DFT results

## Sc2GaAlSe6 (space group Cm)
r2SCAN results
density: 4.652 g/cm³
mean distance to the nearest neighbour: 2.519 Å
lattice constant a: 15.10 Å
lattice constant b: 3.864 Å
lattice constant c: 8.413 Å
β of the conventional cell: 106.2 °

## ZnHgSe2 (space group P3m1, no. 156)
Stillinger-Weber (force field) results
elastic constant C44: 18.42 GPa
Poisson's ratio (Hill average): 0.328
longitudinal speed of sound in a polycrystal: 3.597 km/s
transverse speed of sound in a polycrystal: 1.821 km/s
elastic Debye temperature: 207.0 K

## MnTe (space group I-4m2, no. 119), external pressure of 1.5 GPa
RPBE results
largest spin moment on one atom: 3.941 μB
experimental value: MnTe (hexagonal NiAs type, P63/mmc) at ambient pressure: ordered moment 4.8 μB (for Mn, neutron diffraction)

## AlCuPt (space group P3m1, no. 156), external pressure of 9 GPa
r2SCAN results
volume: 13.3 Å³ per atom

## α-Ti (space group P63/mmc), -2.4% biaxial strain in the (0001) plane, other dimensions held
PBEsol results
density of states within about 0.2 eV of the Fermi level: 1.066 states/eV per atom
mean Fermi velocity: 2.737 10⁵ m/s

## Co2SrO3 (space group Cmmm, no. 65), (010) plane strained biaxially by -1.6%
PBE results
lattice constant a: 3.773 Å
lattice constant b: 11.53 Å
lattice constant c: 3.625 Å
density: 5.337 g/cm³
mean distance to the nearest neighbour: 1.994 Å
shortest distance from Co to its first shell of neighbours: 1.860 Å

## zinc-blende AlP
r2SCAN results
mean electronic relative permittivity: 7.325
long-wavelength refractive index (mean over directions): 2.707
birefringence (extraordinary less ordinary index): 0.000
experimental value: electronic permittivity 7.5 (sphalerite, derived from refractive index measurements), refractive index 3 (zincblende, 300 K)

## GeSnO3 (space group Pm-3m, no. 221)
PBEsol results
lowest optical phonon at the zone centre (negative if imaginary): -240.1 cm⁻¹

## In2BN3 (space group P3m1, no. 156)
HSE06@PBE results
calculated smallest direct gap: 1.166 eV

## Au9InSn2 (space group P2), +3.6% biaxial strain in the (001) plane, other dimensions held
r2SCAN results
density of states within about 0.4 eV of the Fermi level: 0.317 states/eV per atom
mean in-plane stress, positive in tension: 6.456 GPa

## cubic ZrPbO3
PBE results
density: 7.840 g/cm³
mean distance to the nearest neighbour: 2.267 Å
lattice constant a: 4.186 Å
mean distance from the Zr site to its 6 nearest neighbours: 2.093 Å
experimental value: density 7.9826 g/cm³ (cubic perovskite, 520 K, X-ray density from lattice constant), a = 4.16 Å (cubic perovskite, paraelectric, 523 K)

## TaSe2 (space group P63/mmc)
LDA results
volume: 21.0 Å³ per atom
experimental value: volume 21.58 Å³/atom (diffraction)

## Sc2O2S (space group I4/mmm, no. 139), in the unit cell of Sc2O2Se
PBE results
hole mass (harmonic mean over directions): 0.663 m_e

## MgGeN2 (space group P3m1, no. 156)
PBEsol+D3(BJ) results
shear modulus (Hill average): 68.12 GPa
Young's modulus (Hill average): 175.5 GPa
elastic constant C11: 245.7 GPa
elastic constant C12: 98.78 GPa
elastic constant C13: 67.55 GPa
elastic constant C33: 282.2 GPa

## Zn2HfZrO6 (space group Fm-3m)
PBE results
volume: 13.8 Å³ per atom

## In2CdS4 (space group C2, no. 5)
r2SCAN results
lattice constant a: 8.101 Å
lattice constant b: 11.16 Å
lattice constant c: 5.728 Å
density: 4.262 g/cm³
mean distance to the nearest neighbour: 2.489 Å
experimental value: In2CdS4 (Fd-3m): density 5 g/cm³

## Ge9Si (space group R3m, no. 160), +2% uniaxial strain parallel to [11-20]
GFN1-xTB (tight binding) results
energy relative to the unstrained cell: 2.677 meV/atom
uniaxial stress, positive in tension: 1.726 GPa

## YLaO3 (space group P3m1, no. 156)
HSE06 results
calculated smallest direct gap: 5.964 eV

## Pb2KCsI6 (space group P4/mmm, no. 123)
PBEsol results
lattice constant a: 6.252 Å
lattice constant c: 12.50 Å
density: 4.580 g/cm³
mean distance to the nearest neighbour: 3.379 Å

## AlGa4PAs4 (space group R3m, no. 160), (0001) plane strained biaxially by -1%
GFN1-xTB (tight binding) results
energy relative to the unstrained cell: 1.897 meV/atom
mean in-plane stress, positive in tension: -1.336 GPa

## TlCu2Se2 (space group I4/mmm, no. 139), +3% uniaxial strain parallel to [100]
PBE results
volume: 22.2 Å³ per atom

## VTlO3 (space group Pbcm, no. 57)
r2SCAN results
largest spin moment on one atom: 0.000 μB

## Ru2GeSi (space group P2_1, no. 4), +1.6% uniaxial strain parallel to [001]
PBEsol results
energy relative to the unstrained cell: 1.718 meV/atom
uniaxial stress, positive in tension: 2.576 GPa

## SnPbRb2I6 (space group P4/mmm, no. 123)
PBE results
calculated band gap: 0.84 eV

## In2O3 (space group Pbcn, no. 60), (100) plane strained biaxially by -1%
PBE results
calculated smallest direct gap: 0.871 eV
experimental value: unstrained In2O3 (Ia-3): band gap 2.7 eV

## AsPSeTe2 (space group R3m, no. 160)
PBE+D3(BJ) results
remark: without LO-TO splitting
top optical phonon: 293 cm⁻¹

## B2 RuAl (space group Pm-3m), at 12 GPa
PET-MAD-S 1.6 (machine-learned potential) results
volume: 12.6 Å³ per atom
experimental value: RuAl (Pm-3m) at ambient pressure: volume 13.39 Å³/atom (diffraction)

## cubic perovskite ZrCaO3, external pressure of 3 GPa
r2SCAN results
volume: 13.7 Å³ per atom
experimental value: ZrCaO3 (Pm-3m) at ambient pressure: volume 12.99 Å³/atom (diffraction)

## CsMgF3 (space group Pm-3m), +1.5% uniaxial strain along [111]
PBEsol results
mean electron mass: 0.43 electron masses

## zinc-blende BP, (110) plane strained biaxially by +1.2%
PBE0 results
calculated smallest direct gap: 4.757 eV
experimental value: BP (F-43m): smallest direct gap 4.25 eV (film, photo- and electroreflectance)

## Cs4NaLiSb2Cl12 (space group I4/mmm), -2% uniaxial strain along [001]
PBEsol results
mean transverse strain: 0.502 %

## Ni (space group Fm-3m)
rev-vdW-DF2 results
net moment: 0.64 μB per atom
experimental value: saturation moment per atom 0.606 μB (extrapolated to 0 K)